Simulation summary

| Compound | Symmetry | System | Functional | Remark | Result | measured |
|---|---|---|---|---|---|---|
| layered LCO | - | - | GW (G0W0 from PBE) | - | calculated lowest direct band-gap energy E$_{dir}$ 2.098 eV | - |
| tetragonal Y$_4$Ce$_4$Ba | I4/mmm | - | r2SCAN | - | cell volume per atom 33 Å³ per atom | - |
| B19 PtV | - | pressurized to 5 GPa | mBEEF | - | cell volume per atom 13 Å³ per atom | PtV (P4/mmm) at ambient pressure: volume = 14.08 Å³/atom (diffraction) |
| orthorhombic C$_2$Cl$_4$N$_3$P | Cmcm | (010)-plane biaxial strain: -0.75% | r²SCAN+D4 | - | calculated bandgap energy 4.0 eV | - |
| trigonal AlErSi$_2$ | P$\bar{3}$m1 | - | PBEsol | - | E$_f$ -0.5 eV atom⁻¹ | - |
| rhombohedral V$_2$Ti$_2$C$_3$ | R3m | pressurized to 3 GPa | MACE-MPA-0 (machine-learned potential) | - | cell volume per atom 11 Å³ per atom | - |
| hexagonal ordered Si$_{0.5}$Ge$_{0.5}$ | P$\bar{6}$m2 | - | HSE06 | - | cell parameter a 3.914 Å; lattice parameter c 12.84 Å; theoretical density 3.926 g/cm3; mean NN distance 2.389 Å; shortest Ge nearest-neighbour distance 2.396 Å; largest Ge–ligand distance in the first coordination shell 2.475 Å | - |
| VW3Se8 | Pmm2 | -1% biaxial strain in the (010) plane | GFN1-xTB (tight binding) | - | DOS within ~0.4 eV of E$_F$ 0.423 states/eV per atom; strain energy 1.807 meV/atom; half-trace of the in-plane stress tensor (compression negative) -1.659 GPa | - |
| cubic Fe$_4$MnV | F$\bar{4}$3m | - | PBEsol | doubtful | cell volume per atom 12 Å³ per atom | - |
| orthorhombic AuNaSe | Cmcm | - | LDA | doubtful: it relaxed to a cell whose proportions differ from the given one's by over 8% | cell volume per atom 23 Å³ per atom | - |
| Cr2PtB2 | Immm | - | PBEsol | not the ground state; doubtful; without LO-TO splitting | highest-frequency Γ mode without LO–TO splitting 934 1/cm | - |
| monoclinic GaNa$_4$Cl$_5$ | C2/m | ε$_{biax}$ = +2% in the (001) plane, all other strains zero | r2SCAN | - | calculated lowest direct band-gap energy E$_{dir}$ 4.255 eV | - |